Calculated properties

formula & space group & system & measured & method & theoretical band gap E$_g$ [eV] \\
\hline
BiSbSeTe$_2$ & C2/m, No. 12 & nanosheet, 2 layers thick & - & BLYP+D3(BJ) & 0.58 \\
vanadium tin sulfide VSnS$_4$ & P2/m, No. 10 & - & - & hybrid DFT (HSE06) & 0.00 \\
RbKW2O6 & Fm-3m & - & - & DFT (LDA) & 0.00 \\
dibismuth tritelluride & - & nanosheet & - & DFT-PBE & 1.06 \\
NaCl-type barium monoselenide & - & - & band gap = 3.6 eV & HSE06+D3(BJ) & 2.72 \\
lithium aluminum gallium oxide Li$_3$Al$_2$GaO$_6$ & C2/m, No. 12 & (010) surface plane, 8.5 Å slab & - & HSE06@PBE & 5.12 \\
tantalum niobium nitride Ta$_2$NbN$_3$ & Amm2, No. 38 & - & - & DFT (r2SCAN) & 0.00 \\
(110) rock-salt indium monophosphide surface & - & 9.8 Å slab & bulk InP (zinc blende, F-43m): band gap = 1.34 eV (300 K) & DFT-PBEsol & 0.00 \\